We ran linear response in r²SCAN on B2 LaMg and found that its electron-phonon mass enhancement parameter λ at the r2SCAN level is 0.62.

We ran linear response in r²SCAN on tantalum diboride (space group R-3m, No. 166) and found that its electron-phonon mass enhancement parameter λ at the r2SCAN level is 0.56.

We ran linear response in r²SCAN on TiPt6Sn (space group P4/mmm, No. 123) and found that its electron-phonon mass enhancement parameter λ at the r2SCAN level is 0.16.

When Th4OsCSb2 (space group P-3m1, No. 164) is calculated with linear response in r²SCAN, the electron-phonon mass enhancement parameter λ at the r2SCAN level is 0.70.

When Zr4Al2C5 (space group P-3m1) is calculated with linear response in r²SCAN, the electron-phonon mass enhancement parameter λ at the r2SCAN level is 1.00.

We ran linear response in r²SCAN on Ti3Mo4C7 (space group R-3m, No. 166) and found that its electron-phonon mass enhancement parameter λ at the r2SCAN level is 0.22.

When orthorhombic tungsten phosphide is calculated with linear response in r²SCAN, the electron-phonon mass enhancement parameter λ at the r2SCAN level is 0.48. When WP (Pnma) is measured, the electron–phonon coupling constant is 0.453 (single crystal, by McMillan's formula, McMillan formula).

We ran linear response in r²SCAN on Y2PaRh2 (space group C2/c, No. 15) and found that its electron-phonon mass enhancement parameter λ at the r2SCAN level is 0.85.